When Ru₃SiZr₂ (P-3m1, trigonal) is calculated with SCAN+rVV10, the heat of formation is -0.8 eV/atom. When C₂Mo₃N₃Ta₂ (P3m1, trigonal) is calculated with SevenNet-l3i5 (machine-learned potential), the isotropic shear modulus μ (Hill approximation) is 121.3 GPa, the Young's modulus (Voigt–Reuss–Hill average) is 319.3 GPa, the C11 is 437.8 GPa, the C12 is 205.0 GPa, the C13 is 194.0 GPa and the C33 is 560.5 GPa. We ran PBEsol+DMFT on CaMnO₆Si₂ (R-3, rhombohedral) (-2% uniaxial strain parallel to [11-20]) and found that its theoretical VBM–CBM gap is 3.4 eV. We ran r2SCAN on ClO₄Rb (I-42m, tetragonal) and found that its lowest zone-center optical phonon frequency (negative if imaginary) is 29.77 cm^-1. We ran HSE06 on VCrPt4 (Pmmm) (-3% uniaxial strain along [010]) (remark: doubtful: the cells may be in different spin or electronic states, so their differences needn't come from the stated change) and found that its cell volume per atom is 15 Å^3/atom. We ran PBEsol on AgPd₅Te (P4/mmm, tetragonal) (remark: doubtful: two programs disagree under PBEsol) and found that its density of states N(E) averaged over approximately EF ± 0.2 eV is 0.485 states/eV per atom. When As₂GaIn₃N₂ (Cm, monoclinic) (biaxial ε∥ = +1%, (010) plane) is calculated with PBEsol, the lowest zone-center optical phonon frequency (negative if imaginary) is 44.82 cm^-1. We ran mBEEF on AgBa₂CCo (P4/mmm, tetragonal) (pressurized to 6 GPa) and found that its cell volume per atom is 23 Å^3/atom. When O₂SSbY (P3m1, trigonal) is calculated with TASK, the direction-averaged hole mass mh (harmonic mean) is 0.609 m₀. We ran SevenNet-0+D3(BJ) (machine-learned potential) on GeS₂Se₆Sn₃ (P3m1, trigonal) (-2.4% uniaxial strain parallel to [1-100]) (remark: without LO-TO splitting) and found that its highest Γ-point phonon frequency is 281 cm^-1. When Pb₂S₂SeZn (C2/c, monoclinic) (lattice fixed to that of Pb₂SnSeS₂) is calculated with r2SCAN, the lowest zone-center optical phonon frequency (negative if imaginary) is -140.7 cm^-1. When GeMo₂ (P4/nmm, tetragonal) is calculated with PET-MAD-S 1.6 (machine-learned potential), the lowest zone-center optical phonon frequency (negative if imaginary) is 126.9 cm^-1. We ran r2SCAN on Ni₄Pt (I4/m, tetragonal) and found that its length of lattice vector a is 5.677 Å, its c lattice constant is 3.601 Å, its D_calc is 12.30 g/cc, its average nearest-neighbor distance ⟨dNN⟩ is 2.483 Å, its shortest Pt–neighbor distance in the first coordination shell is 2.546 Å and its maximum first-shell Pt–neighbour separation r_max is 2.557 Å. When zinc-blende aluminium arsenide (F-43m, cubic) is calculated with PBEsol (remark: without LO-TO splitting), the highest Γ-point phonon frequency is 354 cm^-1. Measurements on it find a highest zone-centre phonon of 363 cm⁻¹ (zinc blende, Raman). We ran r2SCAN on Ga₄O₇Sr (C2/c, monoclinic) (+0.75% uniaxial strain parallel to [010]) and found that its theoretical VBM–CBM gap is 3.2 eV. We ran BEEF-vdW on AgAuSc (I4mm, tetragonal) and found that its density of states N(E) averaged over approximately EF ± 0.4 eV is 0.414 states/eV per atom. We ran PBEsol on AgAs₂In₃S₂ (P-4m2, tetragonal) (pressurized to 3 GPa) and found that its lowest zone-center optical phonon frequency (negative if imaginary) is 26.18 cm^-1. When gamma'-MoC (P63/mmc) (on the lattice of MoN) is calculated with HSE06, the density of states N(E) averaged over approximately EF ± 0.2 eV is 0.265 states/eV per atom. When S₂Se₄TeZn₇ (Cm, monoclinic) is calculated with HSE06, the frequency of the highest optical mode at Γ in the computed cell is 319.1 cm^-1 and the energy of mixing ΔE_mix (reference states: Zn₇Se₆Te and Zn₇S₆Te, both in space group Imm2) is 3.495 meV per atom. We ran HISS+SOC on CaMgBiBr (R-3m) (on the lattice of CaMgBiI) and found that its theoretical VBM–CBM gap is 1.6 eV. When BaCaZn2Ga2 (P-3m1) is calculated with PET-OMat-S (machine-learned potential), the heat of formation is -0.4 eV/atom. When Al₂Co₄NbNi₂Ti₃ (Cm, monoclinic) is calculated with r2SCAN, the cell volume per atom is 13 Å^3/atom. When LaSc2In3 (P4/mmm) is calculated with SG4, the cell volume per atom is 24 Å^3/atom. We ran PET-OMAD-S (machine-learned potential) on AlCo₂Si₂ (P-3m1, trigonal) and found that its isotropic shear modulus μ (Hill approximation) is 103.7 GPa, its Young's modulus (Voigt–Reuss–Hill average) is 260.7 GPa, its C11 is 314.0 GPa, its C12 is 89.37 GPa, its C13 is 101.6 GPa and its C33 is 410.8 GPa.